Computed values

| compound | symmetry | system | theory | remark | result | experiment |
|---|---|---|---|---|---|---|
| Fe1 Mn1 Ni1 | I4mm, no. 107 | uniaxial strain ∥ [001]: +1.5% | DFT-PBE | not the ground state | a-axis length 2.434 Å; c 11.30 Å; mass per unit volume 8.408 g/cm³; avg. NN distance rNN 2.434 Å; smallest first-neighbour distance of nickel 2.434 Å; longest Ni–neighbour distance in the first coordination sphere 2.551 Å | - |
| ordered MgGa0.5Al1.5O4 | Cm, no. 8 | uniaxial strain ∥ [010]: -2.4% | DFT-PBEsol | - | a-axis length 16.91 Å; lattice parameter b 3.038 Å; c 5.473 Å; mass per unit volume 3.883 g/cm³; avg. NN distance rNN 1.898 Å; smallest first-neighbour distance of oxygen 1.754 Å | - |
| N3 Nb2 Ta1 | Pmn21, no. 31 | biaxially strained by -1.6% in the (001) plane | DFT-r2SCAN | - | a-axis length 2.901 Å; lattice parameter b 8.505 Å; c 5.155 Å; mass per unit volume 10.67 g/cm³; avg. NN distance rNN 2.202 Å; smallest first-neighbour distance of niobium 2.205 Å | - |
| Ge3 N4 | P31c, no. 159 | - | DFT-PBE | - | a-axis length 8.297 Å; c 6.000 Å; mass per unit volume 5.087 g/cm³; avg. NN distance rNN 1.850 Å; smallest first-neighbour distance of germanium 1.843 Å; longest Ge–neighbour distance in the first coordination sphere 1.867 Å | a = 8.202, c = 5.941 Å (powder), density = 5.25 g/cm³ (α) |
| Fe1 O6 Sr2 Ta1 | P4/mmm, no. 123 | - | DFT-r2SCAN | - | a-axis length 3.962 Å; c 8.100 Å; mass per unit volume 6.636 g/cm³; avg. NN distance rNN 2.108 Å | - |
| Ba1 F3 Li1 | Pm-3m, no. 221 | - | DFT-PBE | - | a-axis length 4.030 Å; mass per unit volume 5.106 g/cm³; avg. NN distance rNN 2.182 Å | a = 3.995 Å (perovskite), density = 5.2 g/cm³ |
| Ta2Se8I | I422 | - | DFT-PBE | - | a-axis length 9.788 Å; c 12.98 Å; mass per unit volume 5.983 g/cm³; avg. NN distance rNN 2.546 Å | a = 9.555, c = 12.797 Å (powder X-ray diffraction) |
| ordered In0.5Ga0.5Te | I222, no. 23 | at a pressure of 4 GPa | DFT-r2SCAN | - | a-axis length 6.817 Å; lattice parameter b 7.990 Å; c 8.042 Å; mass per unit volume 6.668 g/cm³; avg. NN distance rNN 2.830 Å; smallest first-neighbour distance of gallium 2.639 Å | - |
| Sn2S3Se | P3m1 | - | rev-vdW-DF2 | - | a-axis length 3.729 Å; c 11.91 Å; mass per unit volume 4.776 g/cm³; avg. NN distance rNN 2.625 Å | - |
| TiTaSi2 | R-3m | - | DFT-PBEsol | - | a-axis length 3.570 Å; c 17.68 Å; mass per unit volume 7.275 g/cm³; avg. NN distance rNN 2.523 Å | - |
| Hf1 Mo2 N3 | C2/m, no. 12 | uniaxial strain ∥ [010]: -1.6% | DFT-r2SCAN | - | a-axis length 12.52 Å; lattice parameter b 2.908 Å; c 7.660 Å; mass per unit volume 10.85 g/cm³; avg. NN distance rNN 2.186 Å; smallest first-neighbour distance of hafnium 2.187 Å | - |
| Co1 Ge2 O7 Rb4 | P-1, no. 2 | - | PBE+U | - | a-axis length 6.502 Å; lattice parameter b 7.352 Å; c 7.431 Å | - |
| Co2 Mn1 P2 W1 | Pmn21, no. 31 | biaxially strained by +2% in the (100) plane | DFT-PBEsol | - | a-axis length 3.459 Å; lattice parameter b 5.915 Å; c 6.798 Å; mass per unit volume 9.995 g/cm³; avg. NN distance rNN 2.290 Å; smallest first-neighbour distance of cobalt 2.202 Å | - |
| Cs2 F6 Ti1 | P-3m1, no. 164 | uniaxial strain ∥ [1-100]: +1.2% | DFT-r2SCAN | - | a-axis length 6.255 Å; c 4.934 Å; mass per unit volume 4.283 g/cm³; avg. NN distance rNN 2.161 Å; smallest first-neighbour distance of fluorine 1.884 Å; longest F–neighbour distance in the first coordination sphere 1.885 Å | unstrained Cs2 F6 Ti1 (P-3m1): a = 6.213, c = 5.004 Å (295 K, diffraction), density = 4.1 g/cm³ |
| Cu1 In2 Ni3 | P-6m2, no. 187 | at a pressure of 12 GPa | DFT-PBEsol | - | a-axis length 4.178 Å; c 5.088 Å; mass per unit volume 10.13 g/cm³; avg. NN distance rNN 2.452 Å; smallest first-neighbour distance of indium 2.412 Å; longest In–neighbour distance in the first coordination sphere 2.730 Å | - |
| Ba2SrTi3O9 | P4mm | - | DFT-PBE | - | a-axis length 3.966 Å; c 12.39 Å; mass per unit volume 5.537 g/cm³; avg. NN distance rNN 2.079 Å | - |